DFT results

AlCuMgTe<sub>3</sub> [No. 8]; PET-OMat-S+D3(BJ) (machine-learned potential); polycrystalline shear modulus in the Voigt-Reuss-Hill approximation: 17.30 GPa; Young's modulus E in the Hill approximation: 46.49 GPa; Poisson's ratio from the Hill-averaged bulk and shear moduli: 0.344; polycrystalline P-wave velocity: 3.893 km s⁻¹; S-wave velocity of the polycrystalline material: 1.901 km s⁻¹; θ<sub>D</sub> from elastic constants: 207.5 K
NdRh6Ge4 (neodymium rhodium germanide) [#187], at 8 GPa; SevenNet-0 (machine-learned potential); volume per atom: 15 Å3/atom
C<sub>2</sub>I<sub>4</sub>O<sub>2</sub>Pt<sub>2</sub> [No. 15], -1.5% (001) biaxial strain; optB88-vdW; CBM effective mass: 2.05 m₀
tellurite (tellurium dioxide); RS-DDH; calculated energy band gap: 3.9 eV; vs experiment: optical gap 3.7 eV (optical absorption)
YMg<sub>3</sub>Te<sub>4</sub> [No. 65], +1% (001) biaxial strain; WC; N(E) within ~0.2 eV of E<sub>F</sub>: 0.379 states/eV per atom
Nb3Pd [Pm-3n]; LDA; N(E) within ~0.2 eV of E<sub>F</sub>: 1.207 states/eV per atom
Hf<sub>3</sub>ScC<sub>2</sub>Te<sub>2</sub> [No. 164], ordered P-3m1 structure with 0% unlike-atom pairs; r²SCAN; formation enthalpy: -1.0 eV per atom
Hf3Zr3FeSb2 [P-62m]; LDA; N(E) within ~0.2 eV of E<sub>F</sub>: 1.038 states/eV per atom
NiMnBaAs<sub>2</sub> [No. 119], magnetic configuration: parallel; BEEF-vdW; volume per atom: 22 Å3/atom
C14H16N2S6 [P-1], at 4 GPa; r2SCAN+rVV10+SOC; volume per atom: 9 Å3/atom
orthorhombic silver aluminate, +1.5% strain along the [010] axis, no transverse cell relaxation; MS2; calculated lowest direct bandgap: 1.082 eV
GaPtW<sub>4</sub>S<sub>8</sub> [No. 216]; GGA-PBEsol (remark: without LO-TO splitting); highest optical phonon frequency at Γ: 619 cm-1